Within PBEsol, lanthanum monotelluride in Fm-3m, #225 (on the lattice of CeTe) is found to have an average nearest-neighbor distance of 3.116 Å and a mean bond length between the La site and its 6 nearest neighbours of 3.116 Å.

Within PBEsol, ordered CoGe0.4Si0.6 in P4/mmm, #123 (+2.25% biaxial strain in the (001) plane, other dimensions held) is found to have an average nearest-neighbor distance of 2.427 Å, a shortest center-to-vertex distance in the Si coordination polyhedron of 2.367 Å and a maximum first-shell Si–neighbour separation r_max of 2.442 Å.

magnesium sulfide in P6_3mc, #186 (-2.25% biaxial strain in the (11-20) plane) was studied in PBEsol, where its static relative permittivity equals 6.7. As measured, unstrained MgS (rock salt, Fm-3m) has a static permittivity of 11.

Within MACE-MPA-0 (machine-learned potential), Pb2ZrTiO6 in P4/mmm (started as P4/mmm) is found to have a ΔEf of -2.47 eV/atom.

rocksalt titanium carbide in Fm-3m, #225 was studied in r2SCAN, where its atomic volume equals 10.2 Å^3/atom. In the lab, TiC (Fm-3m) shows a volume of 10.13 Å³/atom (diffraction).

Within r2SCAN, tellurium in Pm-3m, #221 (at 4.5 GPa) is found to have a DOS within ~0.2 eV of EF of 0.526 states/eV per atom.

Within PBE+D2, NbMo in P2/m, #10 is found to have a ΔEf of -0.07 eV/atom.

Within revPBE+D3(BJ), Sr3ZnHF7 in Amm2, #38 is found to have a theoretical smallest direct gap of 3.063 eV.

ordered Sc0.5In0.25Al0.25N in Pmmm, #47 (at 15 GPa) was studied in PBEsol (remark: doubtful), where its static relative permittivity equals 47.5.

Fe2CuNi in R-3m, #166 was studied in PBEsol, where its magnetization M equals 1.39 Bohr magnetons per atom.

Within HSE06@PBE, powellite (calcium molybdate) is found to have a theoretical smallest direct gap of 5.234 eV. Experiment gives CaMoO4 (I41/a) a band gap of 4.76 eV (single crystal, optical absorption edge).

Within rev-vdW-DF2, paraelectric SbSI in Pnma (remark: doubtful) is found to have a hole effective mass (harmonic mean over directions) of 0.542 mₑ.

NaAgSe in P4/nmm, #129 (-1.5% biaxial strain in the (001) plane) was studied in LDA, where its lattice strain Δd/d0 of the (001) planes equals 1.395 %.

InP2N3 in Cm, #8 was studied in RPBE, where its atomic volume equals 15.2 Å^3/atom.

WTiO4 in Cmmm, #65 was studied in PBE, where its lowest zone-center optical phonon frequency (negative if imaginary) equals 130.4 cm-1.

Within PBE+D3(BJ), TaMoSe4 in P-3m1, #164 (-0.75% biaxial strain in the (0001) plane) is found to have a lattice constant a of 3.329 Å, a lattice constant c of 25.39 Å, a theoretical density of 8.082 g/cm³, an average nearest-neighbor distance of 2.557 Å, a shortest center-to-vertex distance in the Se coordination polyhedron of 2.537 Å and a maximum first-shell Se–neighbour separation r_max of 2.577 Å.

Within WC, NiFe in P2/m is found to have a magnetization M of 1.62 Bohr magnetons per atom. Measurements on Fe0.5Ni0.5 (alloy, Fm-3m) find a saturation moment per atom of 1.69 μB (experimental value quoted from Swartzendruber et al.).

Within PET-MAD-S 1.6 (machine-learned potential), NaMoSe3 in Pm-3m, #221 is found to have a lowest zone-center optical phonon frequency (negative if imaginary) of -140.2 cm-1.

GaIn2 in I4/mmm, #139 was studied in PBEsol, where its DOS within ~0.2 eV of EF equals 0.395 states/eV per atom.

Within SevenNet-0 (machine-learned potential), SnSi4Ge5 in Imm2 is found to have a ΔEf of 0.02 eV/atom.

Within PBEsol, TaIrO4 in Pmn2_1, #31 is found to have an atomic volume of 11.2 Å^3/atom.

Within PBEsol, RuNi2Ga in Fm-3m, #225 is found to have a magnetization M of 0.25 Bohr magnetons per atom.

Within r2SCAN, beta-silicon nitride (started as P63) (remark: doubtful: it includes the strain energy of another functional's geometry) is found to have a ΔEf of -1.33 eV/atom. Experimentally, it has a formation enthalpy of -828 kJ/mol (powder, 298.15 K, fluorine combustion calorimetry).

Within PBEsol, LiCu2 in P6/mmm, #191 is found to have a theoretical density of 6.068 g/cm³, an average nearest-neighbor distance of 2.417 Å, a lattice constant a of 4.179 Å, a lattice constant c of 2.426 Å and a mean bond length between the Cu site and its 11 nearest neighbours of 2.572 Å.

Ba2ZrTiO6 in Fm-3m (at 15 GPa) was studied in PBE, where its static relative permittivity equals 52.6.

1T-hafnium disulfide in P-3m1, #164 (-3% biaxial strain in the (0001) plane, other dimensions held) was studied in LDA, where its theoretical smallest direct gap equals 1.370 eV.

A sheet of TiBr3 (-0.75% biaxial strain in its plane) was studied in PBEsol, where its average nearest-neighbor distance equals 2.550 Å, its vertical height h between the lowest and highest atoms equals 3.011 Å, its shortest center-to-vertex distance in the Br coordination polyhedron equals 2.550 Å and its maximum first-shell Br–neighbour separation r_max equals 2.550 Å.

Within GW (G₀W₀@PBE), cubic perovskite YAlO3 in Pm-3m (at 5 GPa) is found to have a theoretical band gap Eg of 4.62 eV.

Within r2SCAN, C15 ZrMn2 in Fd-3m (spins ferromagnetic) is found to have a magnetization M of 0.81 Bohr magnetons per atom.

chalcopyrite magnesium silicon nitride was studied in HSE06@PBE, where its theoretical band gap Eg equals 4.78 eV. As measured, MgSiN2 (Pna21) has a band gap of 5.6 eV (X-ray emission and absorption).

Within LDA, T-phase silver niobate is found to have a theoretical smallest direct gap of 0.735 eV. In the lab, AgNbO3 (Pbcm) shows a band gap of 2.8 eV (polycrystal, UV-vis absorption).

SrSnO3 in P4/mbm (-2.25% biaxial strain in the (001) plane) was studied in PBEsol, where its hole effective mass (harmonic mean over directions) equals 0.978 mₑ.